DFT results

1. Ti₂PtPd in P4/mmm, tetragonal: optB86b-vdW atomic volume 15.2 Å3/atom
2. HgIn₄Sb₄Se in R3m, rhombohedral: HSE06 atomic volume 34.1 Å3/atom
3. AlNb2W3 in P4/mmm: HSE06 atomic volume 16.3 Å3/atom
4. LaRuSn₃ in I4mm, tetragonal: r2SCAN atomic volume 25.2 Å3/atom [expt.: LaRuSn3 (Pm-3n): volume 23.34 Å³/atom (diffraction)]
5. PdAuSn4 in P4/mmm: LDA atomic volume 22.9 Å3/atom
6. Rb7LiO4 in P-43m: HSE06 atomic volume 24.2 Å3/atom
7. ThOsH₆ in R-3m, rhombohedral: PBEsol atomic volume 8.3 Å3/atom
8. L21 Co₂FeAl, -0.75% uniaxial strain along [111]: SevenNet-0 (machine-learned potential) atomic volume 11.6 Å3/atom
9. Si₄GeSn₃ in Pmm2, orthorhombic, at 2 GPa: r2SCAN atomic volume 24.8 Å3/atom
10. Rb₂MgCdF₆ in Fm-3m, cubic, +0.75% biaxial strain in the (001) plane: r2SCAN+SOC atomic volume 15.2 Å3/atom
11. CaLaAgCu in F-43m, cubic: PET-OMAD-S (machine-learned potential) atomic volume 24.1 Å3/atom
12. Li2PbGeS4 in I-42m, +1.2% uniaxial strain along [001]: LDA atomic volume 19.9 Å3/atom
13. Hf4TaNbC6 in C2/m: HSE06 atomic volume 11.9 Å3/atom
14. MnP-type PdGe in Pnma: HSE12s atomic volume 15.9 Å3/atom [expt.: volume 15.75 Å³/atom (diffraction)]
15. Ta2O5 in Cmmm: PBEsol atomic volume 13.8 Å3/atom [expt.: Ta2O5 (Pmmm): volume 12.73 Å³/atom (diffraction)]
16. FrKCl₂ in R-3m, rhombohedral: TPSS atomic volume 39.9 Å3/atom
17. TaW2 in Cmcm: PBEsol atomic volume 16.2 Å3/atom
18. Cu₂ZnSnSeSTe₂ in Cm, monoclinic: PBEsol atomic volume 24.3 Å3/atom
19. GaAlB2N4 in Amm2: PBEsol atomic volume 8.2 Å3/atom
20. LaAlOTe2 in Pca21: r2SCAN atomic volume 25.7 Å3/atom
21. FeGa₂Te₄ in P-42m, tetragonal, -1.2% uniaxial strain along [001]: PET-OMat-S (machine-learned potential) (remark: not the ground state) atomic volume 31.0 Å3/atom
22. Ta₃W₅ in Im-3m, cubic: rMS-RPBEl atomic volume 16.4 Å3/atom
23. Mg₂Zn₃O₅ in R-3m, rhombohedral: PBEsol atomic volume 9.6 Å3/atom
24. CaIrNiSi₂ in I-4m2, tetragonal: LDA atomic volume 15.4 Å3/atom
25. RuNi in R-3m, rhombohedral: HSE06 atomic volume 12.0 Å3/atom
26. Ru₄S₃OCl₄ in P3m1, trigonal: BEEF-vdW (remark: doubtful: it relaxed to a cell whose proportions differ from the given one's by over 8%) atomic volume 20.1 Å3/atom
27. wolframite-type MgMoO4 in P2/c, at 4 GPa: r2SCAN+D3(BJ) atomic volume 10.5 Å3/atom [expt.: MgMoO4 (C2/m) at ambient pressure: volume 13.23 Å³/atom (293 K, diffraction)]
28. YTlSe₂ in R-3m, rhombohedral: r2SCAN atomic volume 29.2 Å3/atom
29. CoPt₈ in I4/mmm, tetragonal: r2SCAN atomic volume 14.9 Å3/atom
30. Ir₂PdZn₃ in Cmmm, orthorhombic: PET-OMAD-S (machine-learned potential) atomic volume 13.4 Å3/atom
31. C5N4 in R3c: rVV10 atomic volume 14.0 Å3/atom
32. NbPt3 in P4/mmm: PBEsol atomic volume 15.4 Å3/atom [expt.: NbPt3 (P21/m): volume 15.35 Å³/atom (diffraction)]